When Mo₅Sc [C2/m] is calculated with MACE-MPA-0 (machine-learned potential), the modulus of rigidity (Hill average) is 90.85 GPa, the Young's modulus E in the Hill approximation is 243.5 GPa, the Poisson's ratio from the Hill-averaged bulk and shear moduli is 0.340, the polycrystalline longitudinal sound velocity is 6.502 km s⁻¹, the aggregate shear-wave velocity VS is 3.201 km s⁻¹ and the elastic Debye temperature θD is 421.4 K.
When AlB₄Ti [P6/mmm] is calculated with PBEsol+DMFT, the highest long-lived on-site d-electron moment in the paramagnetic (PM) phase is 0.045 Bohr magnetons, the maximum instantaneous local moment of a d shell is 1.556 Bohr magnetons and the effective mass enhancement is 1.064.
When Co₃Ge₃PdSi [Cm] is calculated with DFT-PBEsol, the near-Fermi-level density of states (DOS, window half-width ≈ 0.2 eV) is 0.555 states/eV per atom.
When Hg₄Mg₂SSe₅ [P3m1] is calculated with SevenNet-l3i5 (machine-learned potential), the volume is 29.0 Å3/atom.
We ran optPBE-vdW on AgEuMg₂Si [I4mm] and found that its volume is 22.9 Å3/atom.
We ran GAM on Pb₄Sc₅ [C2/m] and found that its volume is 25.3 Å3/atom.
We ran MGGAC on 6H-SZn and found that its calculated band gap Eg is 3.27 eV. Experimentally, SZn (P63mc) has a band gap of 3.84 eV (6H).
When Al₄As₄BSb [R3m] is calculated with MACE-MPA-0 (machine-learned potential), the elastic modulus C44 is 28.44 GPa, the Poisson's ratio from the Hill-averaged bulk and shear moduli is 0.326, the empirical-model Hv is 4.635 GPa, the polycrystalline longitudinal sound velocity is 5.485 km s⁻¹, the aggregate shear-wave velocity VS is 2.789 km s⁻¹ and the elastic Debye temperature θD is 328.5 K.
When AlMn₂Pd₃ [P4mm] (magnetic moments reversed on every other (110) plane) is calculated with DFT-PBEsol, the near-Fermi-level density of states (DOS, window half-width ≈ 0.4 eV) is 0.666 states/eV per atom, the maximum atom-resolved spin moment is 3.703 Bohr magnetons and the total energy relative to the ferromagnetically initialized calculation is 50.34 meV per Mn atom.
When antiperovskite Co₃CuN is calculated with DFT-PBEsol, the volume is 10.0 Å3/atom.
When Cu5HF4 [R-3m] is calculated with DFT-PBEsol, the near-Fermi-level density of states (DOS, window half-width ≈ 0.2 eV) is 0.350 states/eV per atom.
When Ag₂Mo₂O₇ [P1̄] (+2% equibiaxial strain in (100), other strain components zero) is calculated with DFT-HSE06, the calculated band gap Eg is 3.61 eV. Experimentally, unstrained Ag2Mo2O7 (P-1) has a band gap of 2.63 eV (diffuse reflectance).
When C₄H₁₂Si [Pnma] (pressure: 8 GPa) is calculated with r²SCAN+D3(BJ), the volume is 6.5 Å3/atom.
When Cr₄HfSe₈ [P3̄m1] is calculated with DFT (LDA), the net magnetization is 0.82 μB per atom.
When CdSe [P4₂/mnm] (under biaxial strain of +1.5% in the (100) plane) is calculated with PBE0, the calculated direct gap Eg,dir is 2.048 eV. Experiment gives unstrained CdSe (P63mc) a band gap of 1.7 eV (bulk).
When AlIn₂O₆Ti [R3] (+2% equibiaxial strain in (0001), other strain components zero) is calculated with DFT-PBEsol, the net magnetization is 0.07 μB per atom.
When AlRh₇ [Fm3̄m] is calculated with DFT-r2SCAN, the volume is 13.7 Å3/atom.
When Cu₇Ni₅ [P3m1] (pressure: 4.5 GPa) is calculated with DFT-PBEsol, the net magnetization is 0.15 μB per atom.
When ZrRuCoGa [F-43m] is calculated with DFT-PBEsol, the volume is 14.2 Å3/atom.
We ran MACE-MPA-0 (machine-learned potential) on SnGeO3 [Cmcm] (remark: without LO-TO splitting) and found that its highest-frequency Γ mode without LO–TO splitting is 595 cm-1.
When AuSi₂Sr [Cmcm] is calculated with SevenNet-0 (machine-learned potential), the wavenumber of the lowest-lying optical phonon at the Brillouin zone centre (negative if imaginary) is 22.25 cm-1.
We ran HSE06@PBE on cubic perovskite HfO₃Sr (input space group Pmmm, No. 47) and found that its calculated direct gap Eg,dir is 5.865 eV. Measurements on HfO3Sr (Pnma) find a band gap of 6.1 eV (film, spectroscopic ellipsometry).
When Ga₃In₃P₂Sb₄ [Cm] (under biaxial strain of -1.5% in the (001) plane) is calculated with PET-OMat-S (machine-learned potential), the volume is 29.1 Å3/atom.
We ran DFT-PBEsol on AlGaNa₂S₄ [C2] and found that its density is 2.670 g/cm^3, its average nearest-neighbor distance is 2.430 Å, its cell parameter a is 12.90 Å, its b-axis length is 4.406 Å, its cell parameter along the c axis is 6.097 Å and its conventional unit cell angle β is 103.5 degrees.
When Be₃MgSe₄ [P4̄3m] is calculated with DFT-PBEsol, the calculated direct gap Eg,dir is 2.593 eV.
We ran DFT-r2SCAN on FeV₂ [P3̄m1] (remark: doubtful: a missing or small moment may come from starting with too little spin, or none) and found that its volume is 12.1 Å3/atom.
When O₈PtS₂ [C2/m] is calculated with RS-DDH, the calculated band gap Eg is 4.44 eV.
We ran DFT-PBEsol on AgI₅In₄ [R3̄m] and found that its me* is 0.34 mₑ.
We ran AM05 on Ca2VCrF10 [P-1] (at 6 GPa) and found that its maximum atom-resolved spin moment is 2.776 Bohr magnetons.
We ran TPSS on CrMo₂N₅W₂ [P3m1] (uniaxial strain ε = -1.5% along [0001]) and found that its near-Fermi-level density of states (DOS, window half-width ≈ 0.2 eV) is 0.661 states/eV per atom.
When TiIrCoCu [F-43m] is calculated with MS-PBEl, the near-Fermi-level density of states (DOS, window half-width ≈ 0.2 eV) is 0.911 states/eV per atom, the average Fermi velocity is 2.164 10⁵ m/s and the maximum atom-resolved spin moment is 1.330 Bohr magnetons.
We ran DFT (LDA) on FeSe₂Tl [C2/m] (uniaxial strain ∥ [010]: -3%, transverse dimensions constant) (remark: not the ground state; doubtful) and found that its near-Fermi-level density of states (DOS, window half-width ≈ 0.2 eV) is 0.665 states/eV per atom.